Computed values

At the r2SCAN+D3(BJ)-ATM level, a 2D sheet of zirconium diselenide in R-3m (1 layer) shows an electron affinity of 5.12 eV. In the lab, ZrSe2 (P-3m1) shows an electron affinity of 5.02 eV ((001) face, photoemission threshold minus known band gap).
According to N12-SX, GaAl2PSb2(100) in Imm2 (8.4 Å film) has an electron affinity of 3.76 eV.
At the PBEsol level, MgZn3SSe3(010) in Cm (4.0 Å film) shows an electron affinity of 3.25 eV.
According to sX-LDA, a sheet of Sn3Ge2S2Se8 in Cm (1 layer) (remark: doubtful) has an electron affinity of 5.74 eV.